SrLaRh (space group R3̄m) was studied in r²SCAN+rVV10, where its bare intraband plasma frequency ħω_p equals 2.46 eV, its position of the lowest plasmon resonance equals 10.08 eV, its opaque-surface solar absorptance α_sol equals 49 %, its daylight transmittance of a 10 nm film equals 33 %, its hyperbolic bandwidth equals 0.00 eV and its ⟨ε_2^inter⟩ (800–2500 nm) equals 27.

MgRhAu₂ (space group I4/mmm) was studied in r2SCAN meta-GGA, where its bare intraband plasma frequency ħω_p equals 4.76 eV, its localised surface plasmon Q factor (−ε_1/ε_2) for 633 nm light equals 0.19, its opaque-surface solar absorptance α_sol equals 38 %, its daylight transmittance of a 10 nm film equals 26 %, its hyperbolic bandwidth equals 0.00 eV and its ⟨ε_2^inter⟩ (800–2500 nm) equals 33.

Within r2SCAN meta-GGA, ScHf₇Zr₂ (space group Cmmm) is found to have a bare intraband plasma frequency ħω_p of 3.00 eV, a position of the lowest plasmon resonance of 16.31 eV, a localised surface plasmon Q factor (−ε_1/ε_2) for 633 nm light of 0.02, an opaque-surface solar absorptance α_sol of 41 %, a daylight transmittance of a 10 nm film of 23 % and a hyperbolic bandwidth of 0.00 eV.

Within r2SCAN meta-GGA, SrAuCd (space group Pnma) is found to have a bare intraband plasma frequency ħω_p of 4.00 eV, a minimum Drude plasma frequency over polarization directions of 3.66 eV, a position of the lowest plasmon resonance of 7.64 eV, a localised surface plasmon Q factor (−ε_1/ε_2) for 633 nm light of 0.42, an opaque-surface solar absorptance α_sol of 37 % and a daylight transmittance of a 10 nm film of 32 %.

Sr₈P₅Se (space group I4̄) was studied in r²SCAN+rVV10, where its bare intraband plasma frequency ħω_p equals 1.44 eV, its position of the lowest plasmon resonance equals 13.37 eV, its opaque-surface solar absorptance α_sol equals 77 %, its daylight transmittance of a 10 nm film equals 83 %, its hyperbolic bandwidth equals 0.00 eV and its ⟨ε_2^inter⟩ (800–2500 nm) equals 3.0.

Within r2SCAN meta-GGA, TbAu₂Al₂ (space group P4/nmm) is found to have a bare intraband plasma frequency ħω_p of 5.56 eV, a minimum Drude plasma frequency over polarization directions of 4.70 eV, a position of the lowest plasmon resonance of 12.53 eV, a localised surface plasmon Q factor (−ε_1/ε_2) for 633 nm light of 0.52, an opaque-surface solar absorptance α_sol of 37 % and a daylight transmittance of a 10 nm film of 39 %.

Within r2SCAN meta-GGA, NbNiB₂ (space group Pnma) is found to have a bare intraband plasma frequency ħω_p of 3.73 eV, a minimum Drude plasma frequency over polarization directions of 3.65 eV, a position of the lowest plasmon resonance of 22.66 eV, an opaque-surface solar absorptance α_sol of 46 %, a daylight transmittance of a 10 nm film of 23 % and a hyperbolic bandwidth of 0.00 eV.

MgIr₂Ga₃ (space group Cmmm) was studied in r2SCAN meta-GGA, where its bare intraband plasma frequency ħω_p equals 6.09 eV, its minimum Drude plasma frequency over polarization directions equals 5.52 eV, its position of the lowest plasmon resonance equals 15.22 eV, its localised surface plasmon Q factor (−ε_1/ε_2) for 633 nm light equals 0.88, its opaque-surface solar absorptance α_sol equals 39 % and its daylight transmittance of a 10 nm film equals 62 %.

ScHf₆N₈ (space group Fm3̄m) was studied in r2SCAN meta-GGA, where its bare intraband plasma frequency ħω_p equals 5.55 eV, its position of the lowest plasmon resonance equals 15.53 eV, its localised surface plasmon Q factor (−ε_1/ε_2) for 633 nm light equals 0.16, its opaque-surface solar absorptance α_sol equals 42 %, its daylight transmittance of a 10 nm film equals 78 % and its ⟨ε_2^inter⟩ (800–2500 nm) equals 0.39.

Within r2SCAN meta-GGA, Pd₈InGa₂ (space group C2/m) is found to have a bare intraband plasma frequency ħω_p of 5.17 eV, a minimum Drude plasma frequency over polarization directions of 4.92 eV, a localised surface plasmon Q factor (−ε_1/ε_2) for 633 nm light of 0.44, an opaque-surface solar absorptance α_sol of 35 %, a daylight transmittance of a 10 nm film of 28 % and a hyperbolic bandwidth of 0.00 eV.

Within r2SCAN meta-GGA, Ca₂Ni₃Si₅ (space group Ibam) is found to have a bare intraband plasma frequency ħω_p of 3.76 eV, a minimum Drude plasma frequency over polarization directions of 3.33 eV, a position of the lowest plasmon resonance of 16.88 eV, a localised surface plasmon Q factor (−ε_1/ε_2) for 633 nm light of 0.23, an opaque-surface solar absorptance α_sol of 43 % and a daylight transmittance of a 10 nm film of 37 %.

YPdAg (space group I4mm) was studied in r2SCAN meta-GGA, where its bare intraband plasma frequency ħω_p equals 4.38 eV, its minimum Drude plasma frequency over polarization directions equals 4.28 eV, its position of the lowest plasmon resonance equals 10.40 eV, its localised surface plasmon Q factor (−ε_1/ε_2) for 633 nm light equals 0.39, its opaque-surface solar absorptance α_sol equals 47 % and its daylight transmittance of a 10 nm film equals 52 %.

Within r2SCAN meta-GGA, Sr₂MgRh₄Bi₃ (space group P4̄m2) is found to have a bare intraband plasma frequency ħω_p of 3.39 eV, a minimum Drude plasma frequency over polarization directions of 3.10 eV, a position of the lowest plasmon resonance of 11.41 eV, a localised surface plasmon Q factor (−ε_1/ε_2) for 633 nm light of 0.21, an opaque-surface solar absorptance α_sol of 44 % and a daylight transmittance of a 10 nm film of 35 %.

Within r2SCAN meta-GGA, AgAu (space group I4₁/amd) is found to have a bare intraband plasma frequency ħω_p of 8.26 eV, a minimum Drude plasma frequency over polarization directions of 7.94 eV, a localised surface plasmon Q factor (−ε_1/ε_2) for 633 nm light of 5.9, an opaque-surface solar absorptance α_sol of 16 %, a daylight transmittance of a 10 nm film of 62 % and a hyperbolic bandwidth of 0.00 eV. When Au0.5Ag0.5 (alloy, Fm-3m) is measured, the plasma energy is 9.02 eV (film, Drude term of a Drude plus two-critical-point model).

CaPt₂Ge₂ (space group C2/m) was studied in r2SCAN meta-GGA, where its bare intraband plasma frequency ħω_p equals 4.69 eV, its minimum Drude plasma frequency over polarization directions equals 3.79 eV, its position of the lowest plasmon resonance equals 14.45 eV, its opaque-surface solar absorptance α_sol equals 47 %, its daylight transmittance of a 10 nm film equals 32 % and its hyperbolic bandwidth equals 0.00 eV.

Hf₂ZrTiN (space group P4/mmm) was studied in r2SCAN meta-GGA, where its bare intraband plasma frequency ħω_p equals 4.27 eV, its minimum Drude plasma frequency over polarization directions equals 3.73 eV, its position of the lowest plasmon resonance equals 9.70 eV, its opaque-surface solar absorptance α_sol equals 43 %, its daylight transmittance of a 10 nm film equals 24 % and its hyperbolic bandwidth equals 0.00 eV.

Within r2SCAN meta-GGA, Hf₄ZnC₂ (space group Cmcm) is found to have a bare intraband plasma frequency ħω_p of 3.37 eV, a minimum Drude plasma frequency over polarization directions of 2.32 eV, a position of the lowest plasmon resonance of 18.79 eV, an opaque-surface solar absorptance α_sol of 51 %, a daylight transmittance of a 10 nm film of 38 % and a hyperbolic bandwidth of 0.00 eV.

Zr₅Sb₃Se (space group P6₃/mcm) was studied in r2SCAN meta-GGA, where its bare intraband plasma frequency ħω_p equals 3.06 eV, its minimum Drude plasma frequency over polarization directions equals 2.69 eV, its position of the lowest plasmon resonance equals 18.14 eV, its localised surface plasmon Q factor (−ε_1/ε_2) for 633 nm light equals 0.30, its opaque-surface solar absorptance α_sol equals 44 % and its daylight transmittance of a 10 nm film equals 33 %.

Within r2SCAN meta-GGA, Ca3Cu4Sb4 (space group P-3m1) is found to have a bare intraband plasma frequency ħω_p of 3.15 eV, a minimum Drude plasma frequency over polarization directions of 1.03 eV, a position of the lowest plasmon resonance of 13.62 eV, an opaque-surface solar absorptance α_sol of 57 %, a daylight transmittance of a 10 nm film of 34 % and a hyperbolic bandwidth of 0.43 eV.

Ba3Au2Al7 (space group R-3m) was studied in r2SCAN meta-GGA, where its bare intraband plasma frequency ħω_p equals 4.35 eV, its minimum Drude plasma frequency over polarization directions equals 4.25 eV, its position of the lowest plasmon resonance equals 11.15 eV, its localised surface plasmon Q factor (−ε_1/ε_2) for 633 nm light equals 0.32, its opaque-surface solar absorptance α_sol equals 36 % and its daylight transmittance of a 10 nm film equals 24 %.

Within r2SCAN meta-GGA, Sr₄Mg₃In (space group P4/mmm) is found to have a bare intraband plasma frequency ħω_p of 4.10 eV, a minimum Drude plasma frequency over polarization directions of 3.66 eV, a position of the lowest plasmon resonance of 9.49 eV, a localised surface plasmon Q factor (−ε_1/ε_2) for 633 nm light of 0.41, an opaque-surface solar absorptance α_sol of 35 % and a daylight transmittance of a 10 nm film of 38 %.

NaSnS2 (space group R-3m) was studied in r2SCAN meta-GGA, where its bare intraband plasma frequency ħω_p equals 3.06 eV, its minimum Drude plasma frequency over polarization directions equals 2.04 eV, its position of the lowest plasmon resonance equals 1.23 eV, its onset of interband transitions equals 2.27 eV, its width of the transparent region above the plasmon frequency equals 1.05 eV and its opaque-surface solar absorptance α_sol equals 70 %.

Within r2SCAN meta-GGA, Cu₃AuZn₂ (space group C2/c) is found to have a bare intraband plasma frequency ħω_p of 7.58 eV, a minimum Drude plasma frequency over polarization directions of 7.40 eV, a position of the lowest plasmon resonance of 12.72 eV, a localised surface plasmon Q factor (−ε_1/ε_2) for 633 nm light of 2.0, an opaque-surface solar absorptance α_sol of 21 % and a daylight transmittance of a 10 nm film of 42 %.

Within r2SCAN meta-GGA, YCo₂Ga₂ (space group P4/nmm) is found to have a bare intraband plasma frequency ħω_p of 3.40 eV, a minimum Drude plasma frequency over polarization directions of 2.52 eV, a position of the lowest plasmon resonance of 14.34 eV, a localised surface plasmon Q factor (−ε_1/ε_2) for 633 nm light of 0.42, an opaque-surface solar absorptance α_sol of 38 % and a daylight transmittance of a 10 nm film of 31 %.

Within r2SCAN meta-GGA, Ca3Pd3Ga8 (space group Immm) is found to have a bare intraband plasma frequency ħω_p of 3.80 eV, a minimum Drude plasma frequency over polarization directions of 3.04 eV, a position of the lowest plasmon resonance of 13.47 eV, a localised surface plasmon Q factor (−ε_1/ε_2) for 633 nm light of 0.13, an opaque-surface solar absorptance α_sol of 40 % and a daylight transmittance of a 10 nm film of 20 %.

Hf₃InB (space group Pm3̄m) was studied in r2SCAN meta-GGA, where its bare intraband plasma frequency ħω_p equals 3.67 eV, its position of the lowest plasmon resonance equals 0.77 eV, its width of the transparent region above the plasmon frequency equals 0.08 eV, its opaque-surface solar absorptance α_sol equals 53 %, its daylight transmittance of a 10 nm film equals 23 % and its ⟨ε_2^inter⟩ (800–2500 nm) equals 4.1.

Ti₄Nb₄Ir (space group I4/mmm) was studied in r2SCAN meta-GGA, where its bare intraband plasma frequency ħω_p equals 3.86 eV, its minimum Drude plasma frequency over polarization directions equals 2.97 eV, its position of the lowest plasmon resonance equals 10.68 eV, its localised surface plasmon Q factor (−ε_1/ε_2) for 633 nm light equals 0.23, its opaque-surface solar absorptance α_sol equals 35 % and its daylight transmittance of a 10 nm film equals 18 %.

Within r2SCAN meta-GGA, HfMn3B2 (space group P6/mmm) is found to have a bare intraband plasma frequency ħω_p of 3.93 eV, a minimum Drude plasma frequency over polarization directions of 2.94 eV, a position of the lowest plasmon resonance of 14.98 eV, an opaque-surface solar absorptance α_sol of 45 %, a daylight transmittance of a 10 nm film of 23 % and a hyperbolic bandwidth of 0.00 eV.

La₂MgAl₃ (space group P6₃/mmc) was studied in r2SCAN meta-GGA, where its bare intraband plasma frequency ħω_p equals 3.03 eV, its minimum Drude plasma frequency over polarization directions equals 2.94 eV, its position of the lowest plasmon resonance equals 12.43 eV, its localised surface plasmon Q factor (−ε_1/ε_2) for 633 nm light equals 0.04, its opaque-surface solar absorptance α_sol equals 37 % and its daylight transmittance of a 10 nm film equals 15 %.

PtCu2Au (space group Pmmm) was studied in r2SCAN meta-GGA, where its bare intraband plasma frequency ħω_p equals 6.47 eV, its minimum Drude plasma frequency over polarization directions equals 6.21 eV, its localised surface plasmon Q factor (−ε_1/ε_2) for 633 nm light equals 0.45, its opaque-surface solar absorptance α_sol equals 33 %, its daylight transmittance of a 10 nm film equals 24 % and its hyperbolic bandwidth equals 0.00 eV.

Within r²SCAN+rVV10, AuAsTe₂ (space group P4/mmm) is found to have a bare intraband plasma frequency ħω_p of 9.09 eV, a position of the lowest plasmon resonance of 17.05 eV, a localised surface plasmon Q factor (−ε_1/ε_2) for 633 nm light of 1.1, an opaque-surface solar absorptance α_sol of 14 %, a daylight transmittance of a 10 nm film of 19 % and a hyperbolic bandwidth of 0.00 eV.

Within r2SCAN meta-GGA, Ca₃ScHf₂As₆ (space group C2/m) is found to have a bare intraband plasma frequency ħω_p of 2.73 eV, a minimum Drude plasma frequency over polarization directions of 2.11 eV, a position of the lowest plasmon resonance of 16.56 eV, an opaque-surface solar absorptance α_sol of 61 %, a daylight transmittance of a 10 nm film of 36 % and a hyperbolic bandwidth of 0.00 eV.